First-principles data

Formula  Symmetry  Functional  Result  expt.
KC$_{4}$N$_{3}$  P-1, #2  PET-MAD-S 1.6 (machine-learned potential)  E$_{f}$ 0.02 eV per atom  -
Cu$_{2}$ZnSiS$_{2}$Te$_{2}$  C2, #5  PET-MAD-S 1.6 (machine-learned potential)  bulk modulus B$_{0}$ 66 GPa  -
2H-ZnSe  -  DFT (r2SCAN)  direction-averaged lattice contribution to the thermal conductivity at room temperature 17.69 W/m·K; phonon thermal conductivity κ$_{ph}$ in the plane normal to c at room temperature 17.36 W/m·K; lattice thermal conductivity κ$_{L}$ along c at room temperature 18.36 W/m·K; directionally averaged lattice thermal conductivity at room temperature without isotope scattering 18.71 W/m·K  ZnSe (F-43m): thermal conductivity 19 W/(m K) (300 K), thermal conductivity 18 W/(m K) (300 K, CVD material); ZnSe (sphalerite, F-43m): thermal conductivity 19 W/(m K)
CsAgTe  P-6m2, #187  PET-MAD-S 1.6 (machine-learned potential)  bulk modulus B$_{0}$ 26 GPa  -